Simulation summary

When Sr4Sn3Si (Pmm2) is calculated with DFT (LDA), the density of states within about 0.2 eV of the Fermi energy is 0.428 states/eV per atom.

When LaCuZnGe2 (I-4m2) is calculated with DFT-PBEsol, the density of states within about 0.2 eV of the Fermi energy is 0.428 states/eV per atom.

We ran DFT-r2SCAN on Cd4SSe2Te (R3m) and found that its density of states within about 0.2 eV of the Fermi energy is 0.135 states/eV per atom.

We ran LDA (VWN) on BaAg5 (P6/mmm) and found that its density of states within about 0.2 eV of the Fermi energy is 0.511 states/eV per atom.

We ran v2-sregTM on Ta2NiAs (P21/m) and found that its density of states within about 0.2 eV of the Fermi energy is 0.506 states/eV per atom.

We ran DFT-r2SCAN on Y2Co2CIn2 (C2/m) and found that its density of states within about 0.2 eV of the Fermi energy is 0.572 states/eV per atom.

When LaYCu4Si4 (Cmmm) is calculated with optB88-vdW, the density of states within about 0.2 eV of the Fermi energy is 0.255 states/eV per atom.

When CaCu4In (F-43m) (P = 2 GPa) is calculated with r2SCAN+rVV10, the density of states within about 0.2 eV of the Fermi energy is 0.431 states/eV per atom.

We ran rev-vdW-DF2 on In2B2N3P (R3m) (remark: doubtful: the average over energy may be far from the value at the Fermi level itself, and can even change the other way) and found that its density of states within about 0.2 eV of the Fermi energy is 0.237 states/eV per atom.

We ran r2SCAN+rVV10 on Ag8Ni (I4/mmm) (biaxially strained by +3% in the (001) plane, cell otherwise fixed) (remark: doubtful) and found that its density of states within about 0.2 eV of the Fermi energy is 0.325 states/eV per atom.

When TaRh4Al5 (P4/mmm) is calculated with DFT-HSE06, the density of states within about 0.2 eV of the Fermi energy is 0.210 states/eV per atom.

Experimentally, NpP (Fm-3m) has an ordered moment of 2.2 μB (for Np). We ran PBEsol+SOC on NpP (P-6m2) and found that its density of states within about 0.2 eV of the Fermi energy is 2.037 states/eV per atom, its max. atomic spin moment m_s is 3.264 Bohr magnetons, its largest magnitude of the atomic orbital moment μ_L is 3.183 Bohr magnetons and its energy difference ΔE vs. the rock salt (B1) structure is 303.2 meV/atom.

We ran DFT-PBEsol on Zr3Rh2PdAlIn2 (Amm2) ((001) in-plane biaxial strain of +1%) and found that its density of states within about 0.2 eV of the Fermi energy is 0.537 states/eV per atom, its elastic strain energy is 2.351 meV/atom and its ⟨σ_∥⟩ (tension positive) is 2.047 GPa.

We ran AM05 on ScPtCu2 (P4/mmm) and found that its density of states within about 0.2 eV of the Fermi energy is 0.631 states/eV per atom and its mean magnitude of the group velocity on the Fermi surface is 4.287 10⁵ m/s.

When Nb2MoPt (P4/mmm) is calculated with rVV10, the density of states within about 0.2 eV of the Fermi energy is 0.922 states/eV per atom and the mean magnitude of the group velocity on the Fermi surface is 3.838 10⁵ m/s.

We ran DFT (LDA) on NdAlSi2 (P-3m1) and found that its density of states within about 0.2 eV of the Fermi energy is 3.155 states/eV per atom, its near-E_F spin polarization is 90.44 % and its max. atomic spin moment m_s is 3.223 Bohr magnetons.

We ran DFT (LDA) on HfRhIn5 (P4/mmm) and found that its density of states within about 0.2 eV of the Fermi energy is 0.408 states/eV per atom.

We ran r2SCAN+SOC on Cu5Zn4Tl (P4/mmm) and found that its density of states within about 0.2 eV of the Fermi energy is 0.240 states/eV per atom.

When Nb2Mo2CN3 (P3m1) (uniaxially strained by +1.2% along [0001]) is calculated with DFT-r2SCAN, the density of states within about 0.2 eV of the Fermi energy is 0.345 states/eV per atom, the elastic strain energy is 2.517 meV/atom and the σ (uniaxial, tension positive) is 6.805 GPa.

We ran DFT-r2SCAN on Ge5Si4C (Imm2) (P = 10 GPa) and found that its density of states within about 0.2 eV of the Fermi energy is 0.036 states/eV per atom.

We ran DFT-HSE06 on Sc3Au2Ag (P4/mmm) and found that its density of states within about 0.2 eV of the Fermi energy is 0.482 states/eV per atom.

We ran mBEEF on Hf3Ga2 (P4/mbm) (+3% biaxial strain in the (001) plane, other dimensions held) and found that its density of states within about 0.2 eV of the Fermi energy is 1.058 states/eV per atom, its elastic strain energy is 32.94 meV/atom and its ⟨σ_∥⟩ (tension positive) is 8.326 GPa.

We ran DFT-PBEsol on Cr5Co (Cmmm) (remark: not the ground state) and found that its density of states within about 0.2 eV of the Fermi energy is 1.005 states/eV per atom, its near-E_F spin polarization is 14.02 % and its max. atomic spin moment m_s is 1.201 Bohr magnetons.

When Mg4LaAl3 (P4/mmm) ((100) in-plane biaxial strain of -2%) is calculated with DFT-PBEsol, the density of states within about 0.2 eV of the Fermi energy is 0.367 states/eV per atom, the elastic strain energy is 5.246 meV/atom and the ⟨σ_∥⟩ (tension positive) is -1.913 GPa.

We ran PBEsol+SOC on Nb3Au (Pm-3n) and found that its density of states within about 0.2 eV of the Fermi energy is 1.462 states/eV per atom.

We ran DFT-HSE06 on Ti5Co (Cmmm) and found that its density of states within about 0.2 eV of the Fermi energy is 0.766 states/eV per atom.

We ran DFT-HSE06 on Rh5PtNi4 (P3m1) (-3.6% axial strain along [0001] at fixed cross-section) (remark: doubtful: the cells may be in different spin or electronic states, so their differences needn't come from the stated change) and found that its density of states within about 0.2 eV of the Fermi energy is 0.471 states/eV per atom, its near-E_F spin polarization is 5.69 %, its max. atomic spin moment m_s is 1.234 Bohr magnetons and its elastic strain energy is 18.44 meV/atom.

When BaMgCu2P2 (P-3m1) ((10-10) in-plane biaxial strain of +3%) is calculated with v2-sregTM, the density of states within about 0.2 eV of the Fermi energy is 0.142 states/eV per atom.

When MgSn3N4 (I4/mmm) is calculated with WC, the density of states within about 0.2 eV of the Fermi energy is 0.205 states/eV per atom.

When Li7Au2 (P-31m) is calculated with DFT-PBEsol, the density of states within about 0.2 eV of the Fermi energy is 0.336 states/eV per atom.

We ran BLYP on Ir3Ni2GeSi4 (Amm2) and found that its density of states within about 0.2 eV of the Fermi energy is 0.443 states/eV per atom.

When TiPt (R-3m) is calculated with DFT (LDA), the density of states within about 0.2 eV of the Fermi energy is 1.350 states/eV per atom and the mean magnitude of the group velocity on the Fermi surface is 3.341 10⁵ m/s.